Calculated properties

Within rev-vdW-DF2, GaAsP2Se6 [P21] is found to have a lattice constant a of 6.681 Å, a lattice constant b of 7.450 Å, a lattice constant c of 9.923 Å, a density of 4.576 g/cm³, a mean distance to the nearest neighbour of 2.316 Å and a β of the conventional cell of 91.36 °. Within PET-OMAD-S+D3(BJ) (machine-learned potential), chalcostibite-type CuSbSe2 is found to have a volume of 21.9 Å³/atom. ZrWC2 [P-6m2] (-1% biaxial strain in the (0001) plane) was studied in GGA-PBEsol, where its volume equals 11.3 Å³/atom. Within PET-OMAD-S (machine-learned potential), a sheet of SnSb2Te4 (+1.2% biaxial strain in its plane) is found to have an energy relative to the unstrained cell of 1.371 meV/atom and a mean in-plane stress, positive in tension of 0.787 N/m. Within PET-OMat-S (machine-learned potential), Ga3PAs2 [P3m1] is found to have a bulk modulus of 64 GPa. Within rVV10, Ge4NF4Cl [Cm] (remark: doubtful) is found to have a hole mass (harmonic mean over directions) of 1.524 m_e. Within GGA-PBEsol, Ti2N2S [Cmc21] is found to have an electron effective mass of 0.96 m_e. beta1-Ni3Si was studied in r²SCAN, where its volume equals 10.4 Å³/atom. ordered Sc0.8In0.2N [C2/m] (-2% uniaxial strain along [100]) was studied in GGA-PBEsol, where its lattice constant a equals 10.32 Å, its lattice constant b equals 3.203 Å, its lattice constant c equals 7.780 Å, its density equals 5.366 g/cm³, its mean distance to the nearest neighbour equals 2.199 Å and its shortest distance from Sc to its first shell of neighbours equals 2.180 Å. Within mBJ, SrPbHf2O6 [Pmm2] (remark: doubtful) is found to have an electron effective mass of 0.95 m_e. BaSrNiSbO6 [F-43m] was studied in MACE-MPA-0 (machine-learned potential), where its bulk modulus equals 113 GPa. Within PET-MAD-S 1.6 (machine-learned potential), ordered Hf0.25Ti0.75Si [Pm] (+3% biaxial strain in the (001) plane) is found to have a volume of 15.9 Å³/atom. Within PBE+U, HfSn2GeO8 [Imm2] is found to have a hole mass (harmonic mean over directions) of 1.653 m_e. Experiment gives GaP (P63mc) a band gap of 2.19 eV (nanostructure, film, 10 K, photoluminescence excitation). Within r²SCAN, wurtzite GaP is found to have a computed band gap of 1.74 eV. VBr3 [R-3] was studied in LDA, where its magnetic moment equals 0.50 μB/atom. Within GGA-PBEsol, LiHS [Pmc21] is found to have a lowest optical phonon at the zone centre (negative if imaginary) of 42.03 cm⁻¹, a mean electronic relative permittivity of 3.284 and a long-wavelength refractive index (mean over directions) of 1.812. A15 Nb3Ga [Pm-3n] was studied in RPBE, where its density of states within about 0.2 eV of the Fermi level equals 1.534 states/eV per atom. Within r²SCAN+D3(BJ), NbW3S8 [Imm2] (-2% biaxial strain in the (010) plane) is found to have a lattice constant a of 3.146 Å, a lattice constant b of 24.62 Å, a lattice constant c of 5.456 Å, a density of 7.080 g/cm³, a mean distance to the nearest neighbour of 2.399 Å and a shortest distance from S to its first shell of neighbours of 2.391 Å. Within GGA-PBEsol, ordered W0.5Mo0.5Si2 [C2/m] (-1.5% biaxial strain in the (001) plane) is found to have a volume of 13.0 Å³/atom. Within vdW-DF-cx, ordered Zr0.5Ti0.5V2Si6 [P2] is found to have a density of states within about 0.4 eV of the Fermi level of 0.361 states/eV per atom. Within mBJ, In6NP5 [C222] is found to have an electron effective mass of 0.09 m_e. Experimentally, unstrained MgSiO3 (phase not stated) has a density of 3.192 g/cm³ (298 K, monoclinic crystals). Within GGA-PBE, MgSiO3 [R3c] (+2.4% biaxial strain in the (0001) plane) is found to have a lattice constant a of 4.994 Å, a lattice constant c of 12.41 Å, a density of 3.730 g/cm³, a mean distance to the nearest neighbour of 1.844 Å, a shortest distance from O to its first shell of neighbours of 1.789 Å and a longest distance from O to its first shell of neighbours of 2.174 Å. Within MACE-MPA-0 (machine-learned potential), an atomically thin sheet of ordered InTe0.25S0.25Se0.5 is found to have a lowest optical phonon at the zone centre (negative if imaginary) of 37.98 cm⁻¹. Ga3PAsSb [Imm2] was studied in GGA-PBEsol, where its lowest optical phonon at the zone centre (negative if imaginary) equals 56.46 cm⁻¹. Fe3Co2Ni [P-3m1] was studied in GGA-PBE (remark: doubtful: it includes the strain energy of another functional's geometry), where its formation energy equals 0.00 eV/atom. AlScSi2O7 [C2] was studied in GGA-PBE, where its electron effective mass equals 1.75 m_e. Within GGA-PBE, LaCoIn3Ga [Cmcm] is found to have a volume of 22.5 Å³/atom. Within GGA-PBEsol, WC-type MoN [P-6m2] is found to have a density of states within about 0.2 eV of the Fermi level of 0.533 states/eV per atom, a mean Fermi velocity of 6.388 10⁵ m/s and an energy relative to the P63mc structure of 99.50 meV/atom. Experiment gives unstrained CrSi2 (P6222) a band gap of 0.3 eV (300 K). Within HSE06, CrSi2 [P6422] (-1.5% biaxial strain in the (0001) plane) is found to have a computed band gap of 1.43 eV. Within SevenNet-0 (machine-learned potential), RbLiSO [P3m1] is found to have a lowest optical phonon at the zone centre (negative if imaginary) of 28.35 cm⁻¹. Hf2ZrNbO8 [Pmm2] was studied in SevenNet-l3i5 (machine-learned potential), where its formation energy equals -3.14 eV/atom. Within CHGNet 0.3.0 (machine-learned potential), ordered Mg0.125Cd0.375Zn0.5O [P3m1] is found to have a volume of 14.1 Å³/atom.